DFT results

formula & space group & case & method & remark & result & measured \\
\hline
CuInS2 (copper indium sulfide) & P3m1 & - & PET-MAD-S 1.6 (machine-learned potential) & - & formation energy from the elements -0.58 eV/atom & CuInS2 (I-42d): formation enthalpy -222 kJ/mol (give or take 0.034, from 902 to 1,110 K, by Knudsen-cell mass spectrometry) \\
K2PdS3 & C2/m & - & PBEsol & doubtful & electron effective mass 2.38 mₑ & - \\
La3 P2 S1 & P-3m1 & - & r2SCAN & - & ρλ product along [001] 30.30 10⁻¹⁶ Ω m² & - \\
Cr3 Mn1 Ta2 & R-3m & - & AM05 & doubtful: it includes the strain energy of another functional's geometry & formation energy from the elements -0.15 eV/atom & - \\
Re1 S1 Se3 W1 & Pmn21 & - & rev-vdW-DF2 & - & average volume per atom 20.0 Å³ per atom & - \\
Ga2Al2PAs3 & Amm2 & - & optB86b-vdW & doubtful: it includes the strain energy of another functional's geometry & formation energy from the elements -0.42 eV/atom & - \\
Cd1 Pb1 S1 Se1 & P3m1 & - & r2SCAN & - & ρ 5.682 g/cm3; nearest-neighbor distance averaged over all atoms 2.699 Å; cell length a 4.283 Å; lattice parameter c 23.77 Å; mean distance between the lead site and the 4 closest atoms 2.920 Å & - \\
Cu1 In1 Mg2 Se4 & Cm & - & PBEsol & - & formation energy from the elements -0.78 eV/atom & - \\
Ga1 In1 O7 Zn4 & P63/mmc & +2.4% isotropic strain within the (0001) plane & PBEsol & - & computed direct band gap 0.966 eV & - \\
GeSb2Te4 (GST124) & R3m & +3% strain applied along the [11-20] axis & rVV10 & without LO-TO splitting & highest optical phonon frequency at Γ 167 1/cm & GeSb2Te4 (alloy, R-3m): highest zone-centre phonon 172.5 cm⁻¹ (film, Raman scattering at 633 nm) \\
ordered Mg0.5Zn0.5Sr & Fm-3m & - & PBEsol & - & DOS near E_F (about ±0.2 eV) 0.732 states/eV per atom; average Fermi velocity 4.543 10⁵ m/s; G_H 14.66 GPa; Hill-averaged Young's modulus 36.42 GPa; C11 35.93 GPa; C12 17.31 GPa & - \\
Au4 Si1 & I-42m & - & r²SCAN+D3(BJ) & - & average volume per atom 17.7 Å³ per atom & - \\